We ran PET-OMAD-S (machine-learned potential) on AgAl3As2Te2 (space group P-4m2) ((100)-plane biaxial strain: -1.6%) and found that its mean atomic volume is 25.8 A^3/atom.
When Hf2AlSi2 (space group C2/m) is calculated with r²SCAN, the mean atomic volume is 16.6 A^3/atom.
We ran AM05 on CuPt (space group P4/mmm) and found that its mean atomic volume is 13.2 A^3/atom.
We ran r²SCAN on GaAl4N5 (space group I-4) (at 10 GPa) and found that its mean atomic volume is 10.1 A^3/atom.
We ran PET-MAD-S 1.6 (machine-learned potential) on CaPdLiZn (space group R3m) and found that its mean atomic volume is 20.4 A^3/atom.
When ScSb3STe5 (space group Pm) is calculated with MACE-MPA-0+D3(BJ) (machine-learned potential), the mean atomic volume is 30.0 A^3/atom.
We ran MACE-MPA-0+D3(BJ) (machine-learned potential) on Al3As2Bi (space group Imm2) and found that its mean atomic volume is 25.2 A^3/atom.
When HgMg3Te2Se2 (space group Cmm2) is calculated with r²SCAN, the mean atomic volume is 30.5 A^3/atom.
We ran PET-OMat-S (machine-learned potential) on Hf2MnRh (space group P4/mmm) and found that its mean atomic volume is 16.5 A^3/atom.
When Ni5AuSn6 (space group R-3) (P = 12 GPa) is calculated with HSE06, the mean atomic volume is 16.4 A^3/atom.
We ran GGA-PBEsol on Ba2Ag5AsSe5S (space group Cm) and found that its mean atomic volume is 23.6 A^3/atom.
When HfZrPt2Se4Te4 (space group Cm) is calculated with vdW-DF2, the mean atomic volume is 30.1 A^3/atom.
When Ba2ZrPtO6 (space group Fm-3m) is calculated with GGA-PBEsol, the mean atomic volume is 13.6 A^3/atom.
When SrPtZn (space group P6_3/mmc) is calculated with HSE06, the mean atomic volume is 24.0 A^3/atom.
We ran mBEEF on YInGa2N4 (space group I-4) and found that its mean atomic volume is 13.9 A^3/atom.
When HfPd6Zn (space group P4/mmm) is calculated with SevenNet-0 (machine-learned potential), the mean atomic volume is 15.8 A^3/atom.
When Al2GaP3 (space group R3) is calculated with PET-OMat-S (machine-learned potential), the mean atomic volume is 20.9 A^3/atom.
When Zn3GaAlO6 (space group R3m) is calculated with HISS, the mean atomic volume is 10.7 A^3/atom.
When 2H-TaS2 ((0001)-plane biaxial strain: +1.5%) is calculated with LDA, the mean atomic volume is 18.2 A^3/atom. In experiments on unstrained TaS2 (P63/mmc), the volume is 19.18 Å³/atom (diffraction).
When Mo3Ru (space group Immm) is calculated with optPBE-vdW, the mean atomic volume is 15.5 A^3/atom.
When BiAlPAs (space group P-4m2) is calculated with LDA, the mean atomic volume is 26.5 A^3/atom.
When Cd2Ge2PAs3 (space group C2) is calculated with B3PW91, the mean atomic volume is 24.7 A^3/atom.
We ran PET-OMat-S (machine-learned potential) on HfCoV2Ge2 (space group I4mm) and found that its mean atomic volume is 15.3 A^3/atom.
We ran HSE06+D3 on GaAsSe4 (space group P-42c) and found that its mean atomic volume is 29.5 A^3/atom.